{"formula": "ordered TiGa0.5Al0.5", "sg": "#65", "case": "under uniaxial strain of -0.75% in the [010] direction", "xc": "DFT-PBEsol", "density of states within about 0.2 eV of the Fermi level [states/eV per atom]": 0.843, "mean Fermi velocity [10⁵ m/s]": 3.208, "energy relative to the unstrained cell [meV/atom]": 0.304, "uniaxial stress, positive in tension [GPa]": -0.890}
{"formula": "NiCoMn2P2", "sg": "#31", "case": "under biaxial strain of +1.5% in the (001) plane", "xc": "MACE-MPA-0 (machine-learned potential)", "energy relative to the unstrained cell [meV/atom]": 4.108, "mean in-plane stress, positive in tension [GPa]": 3.742}
{"formula": "Ni2Ti2P3F3", "sg": "R3", "xc": "DFT-PBE", "formation energy [eV/atom]": -1.32}
{"formula": "boron monoarsenide", "sg": "#194", "case": "under biaxial strain of -1% in the (0001) plane", "xc": "DFT (LDA)", "remark": "without LO-TO splitting", "highest zone-center phonon [cm-1]": 881, "experiment": "unstrained BAs (zinc blende, F-43m): highest zone-centre phonon = 698 cm⁻¹ (single crystal, 294 K, Raman spectroscopy)"}
{"formula": "Cd3SSe2", "sg": "#146", "case": "under biaxial strain of +3% in the (0001) plane", "xc": "Stillinger-Weber (force field)", "volume [Å³/atom]": 27.9}
{"formula": "FeZr2Se2S2", "sg": "#8", "case": "under biaxial strain of +1% in the (001) plane", "xc": "SevenNet-l3i5+D3(BJ) (machine-learned potential)", "energy relative to the unstrained cell [meV/atom]": 1.627, "mean in-plane stress, positive in tension [GPa]": 1.303}
{"formula": "NiFeV6", "sg": "#200", "xc": "DFT-PBE", "remark": "doubtful: the average over energy may be far from the value at the Fermi level itself, and can even change the other way", "density of states within about 0.2 eV of the Fermi level [states/eV per atom]": 0.866}
{"formula": "CuAu-ordered InGaSb2", "sg": "P-4m2", "xc": "DFT (LDA)", "remark": "without LO-TO splitting", "highest zone-center phonon [cm-1]": 209}
{"formula": "ordered Cd0.375Zn0.625", "sg": "#25", "xc": "DFT-r2SCAN", "density of states within about 0.2 eV of the Fermi level [states/eV per atom]": 0.243}
{"formula": "BiSb3Te6", "sg": "#160", "case": "under uniaxial strain of -1% in the [1-100] direction", "xc": "SevenNet-l3i5+D3(BJ) (machine-learned potential)", "energy relative to the unstrained cell [meV/atom]": 0.325, "uniaxial stress, positive in tension [GPa]": -0.324}
{"formula": "Cs2Ge2Cl3Br3", "sg": "#8", "xc": "DFT (LDA)", "volume [Å³/atom]": 29.3}
{"formula": "simple cubic elemental antimony", "xc": "DFT-PBEsol", "volume [Å³/atom]": 28.7, "experiment": "volume = 31.55 Å³/atom (diffraction)"}
{"formula": "BiFePbBaO6", "sg": "#216", "case": "AFM, alternating (111) planes", "xc": "DFT-PBE", "magnetic moment [μB/atom]": 0.00}
{"formula": "SnZrBa2O6", "sg": "#123", "xc": "DFT-PBE", "hole mass (harmonic mean over directions) [m_e]": 1.424}
{"formula": "carbon dioxide", "sg": "#20", "xc": "PBE0@PBE", "theoretical band gap [eV]": 10.14}
{"formula": "ordered MoS1.5Se0.5", "sg": "#25", "case": "under biaxial strain of +3.6% in the (010) plane", "xc": "PBE+D3(BJ)", "longest distance from Mo to its first shell of neighbours [Å]": 2.549, "strain normal to the (010) plane [%]": -1.260}